TlNaSeS2 (Cc) / r²SCAN / average volume per atom: 27.4 Å3/atom
Ga2AgZr (P4/mmm) / BEEF-vdW / density of states N(E) averaged over approximately EF ± 0.2 eV: 0.375 states/eV per atom
Al6GaInN8 (P3m1) / r²SCAN / average volume per atom: 11.1 Å3/atom
V2O5 (Fdd2) / DD-r2SCANH / calculated minimum direct band gap: 6.144 eV; vs measured: V2O5 (Pmmn): smallest direct gap = 2.3 eV (powder, diffuse reflectance)
PdNi2Al (P4/mmm) / r²SCAN / ΔHf: -0.45 eV atom⁻¹
Cs2RbBr3 (P-3m1) / r²SCAN (remark: doubtful) / direction-averaged hole mass mh (harmonic mean): 1.619 m₀
Al2AuAg3La2Mg2 (C2) / r²SCAN / average volume per atom: 22.5 Å3/atom
NiCuBa2O4 (C2/m) / PBEsol / lowest q = 0 optical phonon frequency ν_opt (minus sign if imaginary): 44.83 1/cm
AlGa4PSb4 (R3m) / TPSS (remark: doubtful: it includes the strain energy of another functional's geometry) / ΔHf: -0.14 eV atom⁻¹
PbZrCaO5 (P-1), +2.4% strain applied along the [100] axis / r²SCAN / unit-cell edge length a: 5.657 Å / b lattice parameter: 6.307 Å / c lattice constant: 7.570 Å / calculated density: 6.082 g/cm^3 / nearest-neighbor distance averaged over all atoms: 2.115 Å / minimum distance from Pb to its nearest neighbors: 2.077 Å
MoVN2 (Amm2) / HSE06 / calculated energy band gap: 0.00 eV
Cu3K2CsAs2 (R-3m) / PBEsol / C33: 43.07 GPa / C44: 20.32 GPa / maximum zone-centre vibrational frequency of the computational cell: 293.0 1/cm / formation energy referenced to the R-3m phases of K3Cu3As2 and Cs3Cu3As2: -18.40 meV/atom / polycrystalline Poisson's ratio ν (Hill average): 0.264 / polycrystalline P-wave velocity: 3.183 km s⁻¹